Calculated properties

Ca2Ir [Fm-3m, no. 225] was studied in DFT-LDA, where its average DOS within approximately ±0.2 eV of the Fermi level equals 0.793 states/eV per atom and its Fermi velocity averaged over the Fermi surface equals 3.853 10⁵ m/s.
Bi2Li3Sc [P-3m1, no. 164] was studied in PET-OMat-S (machine-learned potential), where its bulk modulus B equals 38 GPa.
Cu2NbS4Tl [Ama2, no. 40] was studied in DFT-LDA (remark: doubtful), where its harmonic mean of the directional hole effective masses equals 1.288 mₑ.
Within WC, CaCu3Ge [P4mm, no. 99] is found to have an average DOS within approximately ±0.2 eV of the Fermi level of 0.419 states/eV per atom.
Within r²SCAN, Ca2Cd3Se4Te [Cm] (+0.75% uniaxial strain along [100]) is found to have an E_strain of 0.339 meV/atom and a longitudinal stress in uniaxial tension (+) or compression (−) of 0.571 GPa.
Within PET-OMat-S (machine-learned potential), defect chalcopyrite Al2CdTe4 is found to have a cell volume per atom of 34 Å^3/atom.
Within vdW-DF-C09, Al2ScZr3 [P-4m2, no. 115] (using the ScZr3Sn2 cell parameters) is found to have an average DOS within approximately ±0.2 eV of the Fermi level of 0.884 states/eV per atom.
Within optB86b-vdW+U, powellite (CaMoO4) (+2% equibiaxial strain in (001), other strain components zero) is found to have an E_strain of 5.671 meV/atom and an average in-plane stress (tensile positive) of 3.679 GPa.
CuIO6Sr [P312, no. 149] was studied in AM05 (remark: doubtful; without LO-TO splitting), where its ω_max(Γ) equals 642 cm-1.
Zn2NiCu [P4/mmm] was studied in DFT-LDA, where its cell volume per atom equals 12 Å^3/atom.
Within HSE06+D3, S [P3_221, no. 154] ([1-100], [11-20] shear strain component = +3.6%) is found to have a computed band gap of 3.4 eV. As measured, unstrained S (native sulfur, Fddd) has a band gap of 2.6 eV (approximate).
Within r²SCAN, Zn2Al [C2/m] is found to have a cell volume per atom of 15 Å^3/atom.
Zr2InN [R3m] was studied in DFT-LDA, where its cell volume per atom equals 17 Å^3/atom.
AlCGaLaMn2 [P4mm, no. 99] was studied in DFT-LDA, where its cell volume per atom equals 14 Å^3/atom.
Within r²SCAN, C5Mo2Si2Ti [R3m, no. 160] is found to have a heat of formation of 0.0 eV/atom.
Within r²SCAN, Sr2MnO2Cl2 [I4/mmm] (+1.6% uniaxial strain along [001]) is found to have a maximum local spin moment of 4.227 μB, an E_strain of 1.018 meV/atom and a longitudinal stress in uniaxial tension (+) or compression (−) of 1.020 GPa.
Within GGA-PBEsol, CO2 [C2] (-3% biaxial strain in the (001) plane, other dimensions held) is found to have a softest optical mode frequency at q = 0 (negative if unstable) of 149.6 cm-1, a mean electronic dielectric constant ε_∞ of 2.824 and a directionally averaged long-wavelength refractive index of 1.681. Measurements on unstrained CO2 (solid, Pa-3) find a refractive index of 1.41 (at 589 nm).
CuGe2PdSr [I-4m2, no. 119] was studied in PET-OMAD-S (machine-learned potential), where its cell volume per atom equals 19 Å^3/atom.
MgTaIrZn [F-43m] was studied in BLYP, where its cell volume per atom equals 16 Å^3/atom.
NbRu2Al [Fm-3m] (+1.5% biaxial strain in the (001) plane) was studied in r²SCAN (remark: without LO-TO splitting), where its ω_max(Γ) equals 308 cm-1.
α-H2Mg [P4_2/mnm, no. 136] was studied in DFT-LDA, where its cell volume per atom equals 10 Å^3/atom. Experimentally, it has a volume of 10.27 Å³/atom (diffraction).
Within r²SCAN, NaLa2TaO6 [R3] is found to have a static dielectric constant ε_0 of 23.
CsH2I4K [I422, no. 97] was studied in r2SCAN+D4, where its cell volume per atom equals 39 Å^3/atom.
Within r2SCAN+SOC, Be3Se3TeZn [Pm, no. 6] is found to have a cell volume per atom of 20 Å^3/atom.